First-principles data

Task: estimate the MACE-MPA-0 (machine-learned potential) result for Na$_6$GeSO$_8$ (#141).
Answer: ΔE$_f$ -1.84 eV/atom

Q: What does PBEsol+DMFT give for ZrTi$_4$C$_4$ (#87)?
A: The largest lasting magnetic moment of any d shell in the paramagnetic regime is 0.042 Bohr magnetons, the largest instantaneous d-shell magnetic moment is 1.508 Bohr magnetons and the QP mass enhancement is 1.068.

Q: What does TPSS give for Pb$_6$ScCa (#123) (remark: doubtful: it includes the strain energy of another functional's geometry)?
A: The ΔE$_f$ is -0.25 eV/atom.

Q: What does PET-OMat-S (machine-learned potential) give for FeSbSe (P21/c) (+1.2% biaxial strain in the (001) plane)?
A: The total energy per atom referenced to zero strain is 4.648 meV/atom and the mean in-plane stress (negative in compression) is 3.321 GPa.

Experiment gives unstrained MgGeO3 (Pbca) an optical gap of 5.68 eV (polycrystal, 295 K, diffuse reflectance).
Task: estimate the r2SCAN+rVV10 result for ilmenite-type magnesium metagermanate (#148) (+1% uniaxial strain along [0001]).
Answer: calculated smallest direct gap 4.976 eV

Task: estimate the SevenNet-0 (machine-learned potential) result for TiCu2 (Cmcm) (+0.75% uniaxial strain along [001]).
Answer: volume per atom 13.4 Å3/atom

Task: estimate the GGA-PBEsol result for Nb$_4$P$_5$ (#87).
Answer: DOS within ~0.2 eV of E$_F$ 0.546 states/eV per atom

Task: estimate the HSE result for Ni$_2$TaIn (#123) (remark: without LO-TO splitting).
Answer: highest-frequency Γ mode without LO–TO splitting 221 cm^-1

Task: estimate the HSEsol result for AlNiCo$_2$ (#123).
Answer: calculated bandgap 0.00 eV

Task: estimate the r²SCAN result for Cu$_2$CaAsSb (#156).
Answer: ΔE$_f$ -0.44 eV/atom

Task: estimate the PBEsol+D3 result for In (indium metal) (#139) (+3% uniaxial strain along [001], other dimensions held).
Answer: DOS within ~0.2 eV of E$_F$ 0.406 states/eV per atom and mean Fermi speed 16.06 10⁵ m/s

Task: estimate the PET-MAD-S 1.6+D3(BJ) (machine-learned potential) result for Cd$_3$Mg$_2$Se$_3$Te$_2$ (#160) (-3% biaxial strain in the (10-10) plane).
Answer: total energy per atom referenced to zero strain 11.07 meV/atom and mean in-plane stress (negative in compression) -1.949 GPa

Q: What does mBEEF give for PdMoTiTa (#99)?
A: The DOS within ~0.2 eV of E$_F$ is 0.719 states/eV per atom and the mean Fermi speed is 3.634 10⁵ m/s.

Task: estimate the LDA result for Mg$_2$HgS$_2$Se (#156).
Answer: m$_e$* 0.11 m_e

Q: What does r²SCAN give for In$_2$Cu$_2$NiAuTa$_2$ (#115)?
A: The DOS within ~0.2 eV of E$_F$ is 0.487 states/eV per atom, the Hill-averaged shear modulus G$_H$ is 43.41 GPa, the VRH-averaged elastic modulus E is 119.9 GPa, the elastic tensor component C$_{11}$ is 242.8 GPa, the elastic tensor component C$_{12}$ is 102.7 GPa and the elastic tensor component C$_{13}$ is 158.2 GPa.

Q: What does SCAN give for Zr4Mo2C3 (P3m1)?
A: The calculated bandgap is 0.00 eV.